[r2SCAN0] perite PbBiO2Cl: a-axis lattice constant = 5.613 Å, b-axis length = 12.476 Å, c = 5.550 Å [expt.: a = 5.627, b = 12.425, c = 5.575 Å (diffraction, on the paper's own axes)]
[PBE0] dreyerite (BiVO4): formation energy = -1.99 eV atom⁻¹
[HSE06] CsCl-type ScAu: volume = 19.5 Å³ per atom [expt.: volume 19.14 Å³/atom (diffraction)]
[LDA] RuSe2 (Pa-3): formation energy = -0.51 eV atom⁻¹ [expt.: formation enthalpy -175.3 kJ/mol (298.15 K, weighted average of second- and third-law evaluations, selenium vapour pressure)]
[r2SCAN+D3] L12 YPt3: a-axis lattice constant = 4.075 Å [expt.: a = 4.075 Å (ordered Cu3Au type)]
[PBE] ZnB12O14(OH)10 (P2_1/c): a-axis lattice constant = 11.727 Å, b-axis length = 8.690 Å, c = 8.792 Å, ∠(a, c) = 101.91 degrees
[vdW-DF-cx] tetragonal Mo5Si3: a-axis lattice constant = 9.632 Å, c = 4.881 Å [expt.: a = 9.648, c = 4.903 Å (tetragonal D8m (W5Si3 type), 300 K, powder XRD refinement)]
[r2SCAN] antifluorite Rb2O: volume = 26.0 Å³ per atom [expt.: volume 25.52 Å³/atom (diffraction)]
[LDA] mullite-type BiMn2O5: Mn spin moment = 2.73 Bohr magnetons
[HSE06] Cr2GeC MAX phase (remark: in its own antiferromagnetic order): magnetization M = 0.00 μ_B/atom
[PBE] wurtz-kesterite Li2ZnSnSe4: a-axis lattice constant = 6.796 Å, b-axis length = 7.139 Å, c = 10.830 Å, ∠(a, c) = 128.82 degrees [expt.: a = 6.685, b = 7.03 Å (single crystal, 296 K, single-crystal X-ray diffraction, on the paper's own axes)]
[PBE] Ba9SrTi10O30 (P4): formation energy = -3.10 eV atom⁻¹